Calculated properties

rhombohedral Al2NP (R3m, no. 160), -1.5% (0001) biaxial strain
functional: rSCAN
cell volume per atom: 14.6 Å3/atom

CoPd3Ni4 (P4/mmm)
functional: TASK
total magnetic moment per atom: 0.77 Bohr magnetons per atom

cubic InPdTi6 (Pm-3, no. 200)
functional: HSE06
frequency of the lowest Γ-point optical mode (negative values denote imaginary frequencies): 125.7 cm^-1

BaZn2GaSi (I4mm)
functional: PBEsol+D3(BJ)+U
cell volume per atom: 19.5 Å3/atom

orthorhombic Al2InN3 (Imm2, no. 44), -0.5% (010) biaxial strain
functional: PBEsol on HSE06 bands+SOC
isotropically averaged electron mobility μ_e at 300 K: 631.3 cm² V⁻¹ s⁻¹
μ_n (∥ strain plane, avg., 300 K): 630.8 cm² V⁻¹ s⁻¹
electron mobility perpendicular to the strained plane at 300 K: 632.3 cm² V⁻¹ s⁻¹
directionally averaged hole mobility at 300 K: 22.25 cm² V⁻¹ s⁻¹
mean in-plane hole mobility at 300 K (plane of strain): 31.14 cm² V⁻¹ s⁻¹
μ_p normal to the strained plane at 300 K: 4.481 cm² V⁻¹ s⁻¹

rhombohedral OsThH6 (R-3m, no. 166)
functional: r²SCAN+rVV10
cell volume per atom: 8.6 Å3/atom

epsilon-indium monoselenide, sheared by +2.25% between the [1-100] and [0001] axes
functional: r²SCAN+D3(BJ)
remark: without LO-TO splitting
top zone-centre optical mode: 229 cm^-1
experiment: unstrained InSe (P-6m2): highest zone-centre phonon = 226 cm⁻¹ (Raman scattering)

rhombohedral Al4CuIr2 (R-3m, no. 166)
functional: HSE06
calculated energy gap: 0.00 eV

tetragonal Al3NP2 (P-4m2, no. 115)
functional: PBEsol
Θ_D (elastic): 594.7 K

Ni2PdCu3P6 (R-3)
functional: r2SCAN
ρ_calc: 5.965 g/cc
mean nearest-neighbor separation: 2.341 angstrom
lattice parameter along the a axis: 6.237 angstrom
unit cell dimension c: 14.88 angstrom
mean interatomic distance between nickel and its 8 nearest neighbouring atoms: 2.339 angstrom
mean interatomic distance between palladium and its 8 nearest neighbouring atoms: 2.462 angstrom

orthorhombic ordered GaP0.6Sb0.4 (Imm2, no. 44), lattice parameters set to In5P3Sb2 values
functional: r2SCAN
calculated energy gap: 0.00 eV

tetragonal silver zinc tin sulfide (Ag2ZnSnS4) (I-42m, no. 121), +1% (110) biaxial strain
functional: PET-OMAD-S (machine-learned potential)
remark: without LO-TO splitting
top zone-centre optical mode: 325 cm^-1

cubic Cd2AuHf (F-43m, no. 216)
functional: LDA
density of states N(E) averaged over approximately E_F ± 0.2 eV: 0.375 states/eV per atom
Fermi-surface average of v_F: 6.432 10⁵ m/s

Pt4Pd6LiAg (I4/mmm)
functional: r2SCAN
frequency of the lowest Γ-point optical mode (negative values denote imaginary frequencies): 53.31 cm^-1

tetragonal Zn2PdMg (I4/mmm, no. 139)
functional: r2SCAN
cell volume per atom: 14.8 Å3/atom

monoclinic PtNiNb (C2/c, no. 15), +3% (001) biaxial strain
functional: v2-sregTM
density of states N(E) averaged over approximately E_F ± 0.2 eV: 0.718 states/eV per atom

CrSe2 (Cmcm)
functional: rVV10+SOC
calculated energy gap: 0.33 eV
experiment: CrSe2 (1H (trigonal prismatic) monolayer, P63/mmc): band gap = 0.75 eV (monolayer, film, nanostructure, scanning tunneling spectroscopy)

tetragonal ordered InZr0.5Ti0.5 (P4mm, no. 99)
functional: PET-OMAD-S (machine-learned potential)
formation enthalpy: -0.07 eV per atom

tetragonal CoLaBN (P4/nmm, no. 129)
functional: PBEsol
remark: without LO-TO splitting
top zone-centre optical mode: 922 cm^-1

triclinic PbMgLi2Se3S (P1, no. 1)
functional: PBEsol
remark: without LO-TO splitting
top zone-centre optical mode: 383 cm^-1

trigonal Ga3K3S3Te2Se (P31m, no. 157), lattice parameters set to Tl3Ga3S3Te2Se values
functional: rVV10
remark: doubtful: a control may not isolate what it is meant to, or may not be quite as described; without LO-TO splitting
top zone-centre optical mode: 241 cm^-1

chalcopyrite Ga2PAs (I-42d)
functional: r2SCAN
formation enthalpy: -0.49 eV per atom

orthorhombic MgHg2SeTe2 (Imm2, no. 44), under an applied pressure of 3 GPa
functional: r2SCAN
lattice parameter along the a axis: 4.479 angstrom
b-axis length: 4.466 angstrom
unit cell dimension c: 18.32 angstrom
ρ_calc: 6.882 g/cc
mean nearest-neighbor separation: 2.672 angstrom
mean distance between the magnesium site and the 4 closest atoms: 2.636 angstrom

Rb2AuCuSe2 (C2/m), +2% uniaxial strain along [001]
functional: LDA
calculated minimum vertical band gap: 1.403 eV